Calculated properties

With PET-OMat-S (machine-learned potential), we obtain for Sn3Ge3S2Te4 (Cm, no. 8) an E_f of -0.22 eV per atom.
Calculations on Ca2MgN6C6O6 (R-3, no. 148) with r²SCAN+D3(BJ)-ATM yield a static dielectric constant κ of 10.0.
With PBEsol, we obtain for TaNbCo4Al6 (I4/mmm, no. 139) (+1% biaxial strain in the (100) plane, other dimensions held) an electronic density of states near the Fermi level (within about 0.4 eV) of 0.536 states/eV per atom, a strain energy per atom of 3.205 meV per atom and a mean in-plane normal stress in the tension-positive convention of 3.880 GPa.
Calculations on Cd6Se2Te3S (C2, no. 5) with PBEsol yield a V/N of 24.4 Å³ per atom.
Calculations on Zr4CN3 (Pmmm, no. 47) with PET-OMat-S (machine-learned potential) (remark: without LO-TO splitting) yield a top zone-centre optical mode of 565 1/cm.
Calculations on Zn3Cd2In2S8 (F222, no. 22) (-1.2% biaxial strain in the (001) plane) with HSE06 yield a min. optical phonon freq. at Γ (imag. as negative) of 42.83 1/cm.
Calculations on β-Sn (I4_1/amd, no. 141) (+1% biaxial strain in the (110) plane) with r2SCAN yield a min. optical phonon freq. at Γ (imag. as negative) of 49.05 1/cm.
Calculations on In3Al2P4Sb (R3m, no. 160) (+3% biaxial strain in the (0001) plane) with r2SCAN yield a (0001) out-of-plane strain of -1.534 %.
Calculations on NbRuIrMo (Pmmm, no. 47) with HSEsol yield a transverse acoustic velocity v_T in polycrystalline form of 2.978 km s⁻¹ and a Debye temperature derived from elastic moduli of 405.9 K.
With PBEsol, we obtain for Cs2LiGaCl6 (P-3m1) a stiffness matrix element C13 of 2.76 GPa, a stiffness matrix element C33 of 38.83 GPa, a stiffness matrix element C44 of 3.39 GPa, a VRH Poisson's ratio of 0.281, a longitudinal acoustic velocity (polycrystalline average) of 2.615 km s⁻¹ and a transverse acoustic velocity v_T in polycrystalline form of 1.444 km s⁻¹.
Calculations on HfWVN3 (Imm2, no. 44) with PBEsol (remark: doubtful) yield a b-axis length of 4.148 Å and a c-axis lattice parameter of 9.937 Å.
Calculations on anticotunnite Li2O (+2.4% biaxial strain in the (001) plane) with PBE0 yield a calculated electronic band gap of 7.95 eV. In the lab, unstrained Li2O (Fm-3m) shows an optical gap of 6.6 eV (optical absorption).